compound	symmetry	case	method	remark	result	experiment
Zr3TaC4	Pm-3m, #221	-	r²SCAN	-	root-mean-square Fermi velocity 7.88 10⁵ m/s; plasma frequency along a 5.03 eV; plasma frequency along b 5.03 eV; plasma frequency along c 5.03 eV	-
Na2O2	P63/mmc, #194	-	rev-vdW-DF2	-	formation energy -1.2 eV per atom	Na2O2 (P-62m): formation enthalpy -510.9 kJ/mol (298 K)
ZnCoRhO4	Imma, #74	-	DD-r²SCANH with spin-orbit coupling	-	calculated band gap 2.5 eV	-
Ni3Ga2SbO8	R-3m, #166	-	r²SCAN	-	largest atomic moment 1.64 μB; magnetisation 0.00 T; size of the spin polarisation at Fermi level 0.00 %; lead of parallel spins over the best other order -7 meV per magnetic atom	-
Cu3NiO4	C2/m, #12	-	r²SCAN+U	-	largest atomic moment 0.65 μB; magnetisation 0.00 T; lead of parallel spins over the best other order -39 meV per magnetic atom	-
Ba3Hf2TiS9	P63/mmc, #194	-	r²SCAN	-	formation energy -2.0 eV per atom	-
Ge3Si3As	Pnma, #62	-	r²SCAN	-	calculated band gap 0.0 eV	-
SrY3Te4	Pm-3m, #221	-	r²SCAN+rVV10	-	formation energy -1.6 eV per atom	-
NaAgIn2Se4	P2/c	(10-1) surface	r²SCAN+rVV10	-	surface energy 0.4 J/m²	-
InGe2SbTe6	R3, #146	temperature: 300	Boltzmann equation in r²SCAN+rVV10	-	mean lattice thermal conductivity at 300 K by the Boltzmann equation in r2SCAN 1.59 W/(m K); lattice thermal conductivity in its worst direction at 300 K by the Boltzmann equation in r2SCAN 0.74 W/(m K); ratio of the best direction's lattice thermal conductivity to the worst's at 300 K by the Boltzmann equation in r2SCAN 2.71; mean width of the phonons, as a share of their frequency, at 300 K by the Boltzmann equation in r2SCAN 2.30 %; share of the lattice thermal conductivity that is tunnelling between modes at 300 K by the Boltzmann equation in r2SCAN 6.00 %	-
Hf2ZrB4C	R-3m, #166	-	r²SCAN	-	net magnetic moment 0.0 μB per atom	-
Pd2Ga	Pnma	-	r²SCAN	-	volume 15 Å³ per atom	volume 14.43 Å³/atom (295 K, diffraction)
ScAgCd	I4mm, #107	(001) slab	r²SCAN+rVV10	-	surface energy 1.3 J/m²	-
Lu2Be2CoGaO8	P21/c, #14	temperature: 300	Boltzmann equation in r²SCAN	-	mean lattice thermal conductivity at 300 K by the Boltzmann equation in r2SCAN 11.36 W/(m K); lattice thermal conductivity in r2SCAN at 300 K in the worst direction 8.90 W/(m K); ratio of the best direction's lattice thermal conductivity to the worst's at 300 K by the Boltzmann equation in r2SCAN 1.43; mean width of the phonons, as a share of their frequency, at 300 K by the Boltzmann equation in r2SCAN 1.23 %; share of the lattice thermal conductivity that is tunnelling between modes at 300 K by the Boltzmann equation in r2SCAN 3.14 %	-
SrPbLa2Ni2Ru2O12	P1, #1	-	r²SCAN	-	formation energy -2.1 eV per atom	-
IrAlSi	Aea2, #41	temperature: 300, carriers: holes, doping: 19	r²SCAN	-	mobility of holes at 300 K by AMSET along the second-best axis 1405 cm²/(V s); share of polar phonons in the pure crystal's scattering of holes at 300 K 98 %; rate at which polar phonons scatter holes in the pure crystal at 300 K 8.1 per ps; mobility with 10¹⁹ holes per cm³ at 300 K by AMSET 899 cm²/(V s); conductivity with 10¹⁹ holes per cm³ at 300 K by AMSET 1440 S/cm; peak power factor with holes at 300 K by AMSET along the best axis 11.5 μW/(cm K²)	-
BaS9	P1, #1	-	HSE06	-	calculated least direct gap 2.95 eV; calculated band gap with spin-orbit coupling 2.73 eV	-
NaCaNi2H6	Fm-3m, #225	-	r²SCAN	-	density 3.79 g/cm³; cohesive energy 3.04 eV/atom; states at Fermi level 0.128 per eV per atom	-
CaTm5MgS8	Immm, #71	-	GGA-PBEsol	-	density 6.34 g/cm³; energy above competing phases 57 meV/atom; states at Fermi level 0.24 per eV per atom	-
Pd2Ga2Al	P-3m1, #164	(01-11) slab	r²SCAN	-	work function 4.5 eV	-
Hf3TaV3C3Cl8	P3m1, #156	-	r²SCAN	-	bulk modulus 32 GPa	-
LiNb2S4	P-3m1, #164	-	r²SCAN	-	density 4.29 g/cm³; cohesive energy 5.12 eV/atom; states at Fermi level 0.396 per eV per atom	-
WRu7	P-6m2, #187	-	r²SCAN	-	bulk modulus 336 GPa	-
Li3BaSrNbN4	Cc	-	HSE06	-	volume 15 Å³ per atom	-
Zn2PN3	Cmc21	-	r²SCAN+rVV10	-	volume 10 Å³ per atom	-
ZnO	F-43m, #216	temperature: 300, mass of: O, mass: 48.0	Boltzmann equation in r²SCAN, with O's mass set to 48	-	mean lattice thermal conductivity at 300 K by the Boltzmann equation in r2SCAN, with one element's mass changed 37.71 W/(m K); lattice thermal conductivity in its best direction at 300 K by the Boltzmann equation in r2SCAN, with one element's mass changed 37.71 W/(m K); lattice thermal conductivity in its worst direction at 300 K by the Boltzmann equation in r2SCAN, with one element's mass changed 37.71 W/(m K); ratio of the best direction's lattice thermal conductivity to the worst's at 300 K by the Boltzmann equation in r2SCAN, with one element's mass changed 1.00; mean lattice thermal conductivity with one isotope of each element at 300 K by the Boltzmann equation in r2SCAN, with one element's mass changed 39.84 W/(m K); mean width of the phonons, as a share of their frequency, at 300 K by the Boltzmann equation in r2SCAN, with one element's mass changed 0.79 %	-
Pt2VO6	I4/m, #87	temperature: 300, grain: 50	r²SCAN+U	without scattering by spins	lattice thermal conductivity in its best direction at 300 K by the Boltzmann equation in r2SCAN+U 55.88 W/(m K); mean lattice thermal conductivity with one isotope of each element at 300 K by the Boltzmann equation in r2SCAN+U 33.84 W/(m K); lattice thermal conductivity along a at 300 K by the Boltzmann equation in r2SCAN+U 22.51 W/(m K); lattice thermal conductivity along b at 300 K by the Boltzmann equation in r2SCAN+U 22.51 W/(m K); lattice thermal conductivity along c at 300 K by the Boltzmann equation in r2SCAN+U 55.88 W/(m K)	-
TiOs3B8	P63/mmc, #194	-	r²SCAN	-	resistivity at 300 K of a square wire 8 nm wide in r2SCAN 7.2 μΩ cm	-
chalcopyrite InGaP2	I-42d	temperature: 300, bands: hse06, carriers: holes, doping: 19	strained cells' levels (r²SCAN, without spin-orbit coupling)	-	holes' deformation potential 1.7 eV	-
ScTiN2	R-3m, #166	spin-orbit: if heavy	isotropic Eliashberg theory in r²SCAN	-	superconducting temperature by isotropic Eliashberg theory in r2SCAN, with any correction for spin-orbit coupling 1.8 K	-
K5Re(CN)6	C2/m	-	r²SCAN+rVV10	-	volume 18 Å³ per atom	-
Cu9Al3Ge	P-42m, #111	-	r²SCAN	-	net magnetic moment 0.0 μB per atom	-